Computed values

r²SCAN+SOC predicts that orthorhombic Mo₂Al (Fmmm, #69) has an atomic volume of 15.4 A^3/atom.
DFT (PBEsol) gives ZrSn6 (Fm-3m) a Hill shear modulus of 15.23 GPa, a Hill-averaged Young's modulus of 42.41 GPa, an elastic stiffness c11 of 75.32 GPa, an elastic stiffness c12 of 61.20 GPa, an elastic stiffness c44 of 25.31 GPa and a Poisson's ratio (Voigt–Reuss–Hill average) of 0.393.
MS1 predicts that monoclinic CsAgO₂ (C2/c, #15) has a theoretical smallest valence-to-conduction band gap at the same k-point of 2.038 eV.
DFT (PBEsol) predicts that hexagonal TiSiO₄ (P6₃mc, #186) has an elastic stiffness c33 of 160.7 GPa, an elastic stiffness c44 of 22.75 GPa, a Poisson's ratio (Voigt–Reuss–Hill average) of 0.397, an aggregate compressional wave velocity VP of 8.946 km/s, a transverse wave speed cT in a polycrystalline solid of 3.696 km/s and a ΘD (elastic) of 454.7 K.
PET-OMAD-S (machine-learned potential) gives Ti3Al (I4/mmm) a ΘD (elastic) of 462.1 K. In the lab, Ti3Al (P63/mmc) shows a Debye temperature of 495 K (polycrystal, calorimetric, specific heat).
PET-OMat-S (machine-learned potential) gives CdGeP2 (P-4m2) a directionally averaged lattice thermal conductivity κL at room temperature of 15.21 W/(m·K), a κL perpendicular to c at room temperature of 17.13 W/(m·K), a c-axis κ_lat at room temperature of 11.38 W/(m·K) and an average κL at room temperature (isotopically pure) of 16.59 W/(m·K). In the lab, CdGeP2 (I-42d) shows a thermal conductivity of 11 W/(m K) (300 K). In the lab, CdGeP2 (chalcopyrite, I-42d) shows a thermal conductivity of 11 W/(m K) (300 K).
PET-MAD-S 1.6 (machine-learned potential) gives tetragonal CaLi₂InS₄ (I-42m, #121) an atomic volume of 21.2 A^3/atom.
M06-SX gives cubic V₃Cr (Fm-3m, #225) a theoretical band gap Eg of 0.00 eV.
r²SCAN+SOC predicts that trigonal Hf₂ZrVN₄ (P3m1, #156) (cell parameters taken from Hf₂ZrTaN₄) has an electronic density of states near the Fermi level (within about 0.2 eV) of 0.480 states/eV per atom.
DFT (PBEsol) gives YCuSn (P4/nmm) an enthalpy of formation of -0.63 eV per atom.
DFT (PBEsol) predicts that orthorhombic InAlBSb₃ (Pmn2₁, #31) has a bulk modulus B of 56 GPa.
PET-OMat-S (machine-learned potential) gives tetragonal Sr₂ScAg₃ (P4/mmm, #123) an elastic stiffness c44 of 17.45 GPa, a Poisson's ratio (Voigt–Reuss–Hill average) of 0.315, an aggregate compressional wave velocity VP of 3.312 km/s, a transverse wave speed cT in a polycrystalline solid of 1.721 km/s and a ΘD (elastic) of 191.9 K.
DFT (PBEsol) gives rhombohedral Hg₅S₃SeTe (R3m, #160) an elastic stiffness c44 of 11.69 GPa, a Poisson's ratio (Voigt–Reuss–Hill average) of 0.378, an aggregate compressional wave velocity VP of 3.026 km/s, a transverse wave speed cT in a polycrystalline solid of 1.342 km/s and a ΘD (elastic) of 149.0 K.
DFT (PBEsol) predicts that AlIn3Te4 (I422) has a maximum zone-centre phonon frequency ω_max of the modelled cell of 180.5 cm⁻¹.
DFT (PBEsol) predicts that rhombohedral Pb₂Zn₅S₅Te₂ (R3m, #160) (remark: without LO-TO splitting) has a highest optical phonon frequency at Γ of 326 cm⁻¹.
r²SCAN+SOC predicts that SrAu2PdGe (Imm2) has an electronic density of states near the Fermi level (within about 0.2 eV) of 0.448 states/eV per atom.
DFT (PBEsol) predicts that orthorhombic BaLaAgS₃ (Cmcm, #63) ([001] axis strained uniaxially by +1.5%) has a lowest optical phonon frequency at Γ (imaginary shown as negative) of 48.92 cm⁻¹.
PET-OMAD-S (machine-learned potential) gives rock-salt ScS a Hill shear modulus of 58.34 GPa, a Hill-averaged Young's modulus of 147.7 GPa, an elastic stiffness c11 of 267.6 GPa, an elastic stiffness c12 of 23.76 GPa, an elastic stiffness c44 of 33.85 GPa and a maximum zone-centre phonon frequency ω_max of the modelled cell of 344.5 cm⁻¹.
HSE06 hybrid DFT predicts that tetragonal CdZnSi₂As₄ (I-4, #82) (under biaxial strain of -1% in the (100) plane) has a lowest optical phonon frequency at Γ (imaginary shown as negative) of 62.57 cm⁻¹.
MN12-SX predicts that Cd2ZnS2Se (Imm2) has a theoretical band gap Eg of 2.01 eV.
DFT (PBEsol) predicts that tetragonal ZrGaSi₂ (I4/mmm, #139) has a lowest optical phonon frequency at Γ (imaginary shown as negative) of 89.76 cm⁻¹.
LAK predicts that 2H delafossite AuAlO₂ has a theoretical band gap Eg of 1.03 eV.
rSCAN predicts that monoclinic Al₃BN₂P₂ (Cm, #8) (cell parameters taken from Al₃BN₂As₂) has a theoretical band gap Eg of 0.78 eV.
DFT (PBEsol) predicts that rhombohedral Re₄S₄Te₃Se (R3m, #160) ((0001) in-plane biaxial strain of +1%, no out-of-plane cell relaxation) (remark: without LO-TO splitting) has a highest optical phonon frequency at Γ of 452 cm⁻¹.